Calculated properties

PBE gives Nb2AlC MAX phase [P63/mmc] a mean atomic volume of 14.6 Å³ per atom.
PBEsol gives Cs2AgSbCl6 double perovskite [Fm-3m] a mean atomic volume of 29.5 Å³ per atom. In the lab, it shows a volume of 30.32 Å³/atom (213 K, diffraction).
r2SCAN gives KBa4Sb3O [I4/mcm] (-2.25% biaxial strain in the (010) plane) a mean atomic volume of 35.7 Å³ per atom.
LDA predicts that InBAs2 [R3m] has a mean atomic volume of 20.0 Å³ per atom.
rigid-ion Morse (force field) predicts that hexagonal germanium dioxide has a mean atomic volume of 16.6 Å³ per atom. Measurements on it find a volume of 13.54 Å³/atom (298 K, diffraction).
SevenNet-0+D3(BJ) (machine-learned potential) predicts that AlB₃N₄ [Pmm2, No. 25] (remark: doubtful: it relaxed to a cell whose proportions differ from the given one's by over 8%) has a mean atomic volume of 9.2 Å³ per atom.
rigid-ion Morse (force field) predicts that Mg₄Zn₃O₇ [R3m, No. 160] has a mean atomic volume of 9.3 Å³ per atom.
PET-OMAD-S (machine-learned potential) predicts that Ti₂NI [P6̄m2, No. 187] has a mean atomic volume of 14.9 Å³ per atom.